crystal	symmetry	system	expt.	functional	remark	result
trigonal AlPGeS	P3m1	-	-	HSE06+D3	without LO-TO splitting	top zone-centre optical mode 459 cm⁻¹
Rb2Li2ZrTe4	C222	-	-	TASK	-	theoretical VBM–CBM gap 2.52 eV
HfTiLi2	P4mm	-	-	r2SCAN meta-GGA	-	volumetric mass density 5.026 g/cm3; mean nearest-neighbour distance 2.929 Å; unit cell dimension a 3.010 Å; c-axis lattice parameter 8.764 Å; mean first-shell distance ⟨R⟩ for the Li site 3.158 Å
tetragonal Mg3CuAg2	P4/mmm	-	-	DFT (PBEsol)	-	ρλ product along [001] 9.771 10⁻¹⁶ Ω m²
orthorhombic TiTaNbMo3	Cmm2	-	-	vdW-DF3-opt2	-	D(E) averaged from about 0.2 eV below to about 0.2 eV above EF 0.937 states/eV per atom
trigonal CaIr2O6	P-31m	-	-	vdW-DF2	-	net magnetization 0.23 μ_B/atom
rhombohedral Cs4BeAs2	R-3m	-	-	LAK	doubtful: it includes the strain energy of another functional's geometry	ΔEf -0.51 eV atom⁻¹
tetragonal Ti5Ag3	P-4m2	-	-	vdW-DF	-	D(E) averaged from about 0.2 eV below to about 0.2 eV above EF 1.274 states/eV per atom; spin polarization P close to the Fermi level 20.37 %; largest local spin magnetic moment μ_spin 0.873 Bohr magnetons
rhombohedral AuRhSe2	R-3m	-	-	DFT (PBEsol)	-	Voigt–Reuss–Hill shear modulus 25.42 GPa; Young's modulus (Voigt–Reuss–Hill average) 70.19 GPa; single-crystal elastic constant C11 116.9 GPa; single-crystal elastic constant C12 57.93 GPa; single-crystal elastic constant C13 86.57 GPa; single-crystal elastic constant C33 279.1 GPa
cubic PtCu3	Pm-3m	+2.4% (001) biaxial strain	-	PBEsol+SOC	-	D(E) averaged from about 0.2 eV below to about 0.2 eV above EF 0.471 states/eV per atom; mean carrier speed at the Fermi energy 5.429 10⁵ m/s; E_strain 6.243 meV atom⁻¹; average in-plane stress (σxx + σyy)/2 (tensile > 0) 3.159 GPa
monoclinic ordered ZrS0.5SeTe0.5	Pm	-	-	r2SCAN+D3(BJ)	-	unit cell dimension a 6.395 Å; b-axis lattice constant 3.806 Å; c-axis lattice parameter 6.582 Å; volumetric mass density 5.184 g/cm3; mean nearest-neighbour distance 2.657 Å; angle between the a and c axes of the conventional cell 90.75 deg
orthorhombic Al2BP3	Imm2	+2.25% (001) biaxial strain	-	DFT-LDA	-	theoretical direct gap Eg,dir 1.014 eV
cubic TiMnCoSn	F-43m	-1.5% (001) biaxial strain	-	HSE06 hybrid DFT	-	mean atomic volume 13.2 A^3/atom
hexagonal SrAuSn	P6_3/mmc	-	-	HSE06 hybrid DFT	-	theoretical VBM–CBM gap 0.00 eV
hcp elemental magnesium	-	-	volume = 23.79 Å³/atom (diffraction)	EAM (force field)	-	mean atomic volume 22.8 A^3/atom
trigonal NaHf2N3	P-3m1	(0001) in-plane biaxial strain of +1%, no out-of-plane cell relaxation	-	vdW-DF3-opt2	without LO-TO splitting	top zone-centre optical mode 621 cm⁻¹
Zn2Si2Bi3Sb	C2	-	-	DFT (PBEsol)	-	ΔEf 0.20 eV atom⁻¹
orthorhombic bismuth orthotantalate (BiTaO4)	Cmc2_1	-	BiTaO4 (Pnna): volume = 13.72 Å³/atom (diffraction)	MACE-MPA-0+D3(BJ) (machine-learned potential)	-	mean atomic volume 13.9 A^3/atom
Ti4NbCo	P4/mmm	+2.25% shear strain between [001] and [100]	-	DFT (PBEsol)	without LO-TO splitting	top zone-centre optical mode 303 cm⁻¹
monoclinic MgPbSSe	C2/m	-	-	r2SCAN+rVV10+SOC	-	ΔEf -1.04 eV atom⁻¹
Na2TiTeO6	R3	-2.4% biaxial strain in the (0001) plane	-	MACE-MPA-0 (machine-learned potential)	-	lowest Γ-point phonon frequency excluding acoustic modes (imaginary reported as negative) 143.9 cm⁻¹
Ga3AlBP5	R3m	-	-	DFT (PBEsol)	-	directional harmonic mean hole mass ⟨1/mh*⟩⁻¹ 0.251 m₀
cubic Sn3InO	Pm-3m	-	-	GAM	-	mean atomic volume 24.3 A^3/atom
orthorhombic perovskite strontium metaplumbate	-	-	formation enthalpy = -949.4 kJ/mol (powder, 298.15 K, isoperibol solution calorimetry in 6M HCl)	r2SCAN meta-GGA	-	ΔEf -1.94 eV atom⁻¹